{"formula": "VFe", "sg": "Pm-3m", "experiment": "bulk modulus = 176 GPa (ultrasonic pulse-echo)", "xc": "r²SCAN", "remark": "doubtful", "bulk modulus B [GPa]": 118}
{"formula": "Mg2Pt3Zn", "sg": "R-3m", "xc": "MACE-MPA-0 (machine-learned potential)", "bulk modulus B [GPa]": 126}
{"formula": "carbon", "sg": "Fd-3m", "experiment": "bulk modulus = 442 GPa (diamond)", "xc": "GFN1-xTB (tight binding)", "bulk modulus B [GPa]": 530}
{"formula": "GeSiO4", "sg": "Cmmm", "xc": "GGA-PBE", "bulk modulus B [GPa]": 227}
{"formula": "fcc ruthenium", "experiment": "Ru (P63/mmc): bulk modulus = 321 GPa", "xc": "r²SCAN", "bulk modulus B [GPa]": 334}
{"formula": "Hf4VC5", "sg": "I4/mmm", "xc": "MACE-MPA-0 (machine-learned potential)", "bulk modulus B [GPa]": 267}
{"formula": "Zn2HgSeTe2", "sg": "P3m1", "xc": "GGA-PBEsol", "bulk modulus B [GPa]": 49}
{"formula": "nickel disilicide", "sg": "Fm-3m", "xc": "GGA-PBE", "bulk modulus B [GPa]": 144}
{"formula": "SnSi2Ge3", "sg": "Cm", "case": "Cm order", "xc": "PET-OMAD-S (machine-learned potential)", "bulk modulus B [GPa]": 65}
{"formula": "LaSc2AlN4", "sg": "P2/m", "xc": "GGA-PBE", "bulk modulus B [GPa]": 159}
{"formula": "Ti2NbN2", "sg": "R3m", "xc": "PET-OMAD-S (machine-learned potential)", "bulk modulus B [GPa]": 219}
{"formula": "Mg2ZrO4", "sg": "Fd-3m", "xc": "MACE-MPA-0 (machine-learned potential)", "bulk modulus B [GPa]": 131}
{"formula": "InSc5N6", "sg": "R32", "xc": "PET-OMat-S (machine-learned potential)", "bulk modulus B [GPa]": 155}
{"formula": "B2NP", "sg": "P-6m2", "xc": "GFN1-xTB (tight binding)", "remark": "doubtful: it relaxed to a cell whose proportions differ from the given one's by over 8%", "bulk modulus B [GPa]": 108}
{"formula": "HgZnSe2", "sg": "P63mc", "xc": "MACE-MPA-0+D3(BJ) (machine-learned potential)", "bulk modulus B [GPa]": 53}
{"formula": "YTaCu2Si4", "sg": "P4mm", "xc": "MACE-MPA-0 (machine-learned potential)", "bulk modulus B [GPa]": 128}
{"formula": "Al6N5P", "sg": "Cm", "xc": "SevenNet-0 (machine-learned potential)", "bulk modulus B [GPa]": 152}
{"formula": "Cd2MgTe3", "sg": "I-4m2", "xc": "r²SCAN", "bulk modulus B [GPa]": 39}
{"formula": "WTi3O8", "sg": "P2/m", "xc": "GGA-PBEsol", "bulk modulus B [GPa]": 238}
{"formula": "BaPbO2S", "sg": "P4/mmm", "xc": "MACE-MPA-0 (machine-learned potential)", "bulk modulus B [GPa]": 49}
{"formula": "InGaAlP3", "sg": "P3m1", "xc": "RPBE", "bulk modulus B [GPa]": 67}
{"formula": "Ba2SrZr3O9", "sg": "Pmm2", "xc": "rigid-ion Morse (force field)", "remark": "doubtful", "bulk modulus B [GPa]": 181}
{"formula": "CuAu-ordered Ga2PAs", "case": "on the lattice of Al2PAs", "xc": "GFN1-xTB (tight binding)", "bulk modulus B [GPa]": 92}
{"formula": "ScAlN2", "sg": "R-3m", "case": "on the lattice of InAlN2", "xc": "LDA", "bulk modulus B [GPa]": 174}
{"formula": "AuIn", "sg": "P4/mmm", "case": "started as Cmmm", "xc": "GGA-PBEsol", "bulk modulus B [GPa]": 103}
{"formula": "MgZnAl4Te8", "sg": "F-43m", "xc": "MACE-MPA-0 (machine-learned potential)", "bulk modulus B [GPa]": 48}
{"formula": "RhCuAl2", "sg": "P4/mmm", "xc": "GGA-PBE", "bulk modulus B [GPa]": 149}
{"formula": "Fe2MnPtB4", "sg": "Pm", "xc": "MACE-MPA-0 (machine-learned potential)", "bulk modulus B [GPa]": 252}
{"formula": "beta-tin nitride", "experiment": "Sn3N4 (γ, spinel, Fd-3m): bulk modulus = 149 GPa (equation of state)", "xc": "PET-MAD-S 1.6 (machine-learned potential)", "bulk modulus B [GPa]": 117}
{"formula": "cubic rubidium germanium bromide", "sg": "Pm-3m", "xc": "PET-OMat-S (machine-learned potential)", "bulk modulus B [GPa]": 23}
{"formula": "hcp Ag", "sg": "P63/mmc", "case": "started as hcp", "experiment": "Ag (Fm-3m): bulk modulus = 100.7 GPa (300 K)", "xc": "r²SCAN", "bulk modulus B [GPa]": 107}
{"formula": "Zn2Cd2O3S", "sg": "P4/mmm", "xc": "MACE-MPA-0 (machine-learned potential)", "bulk modulus B [GPa]": 100}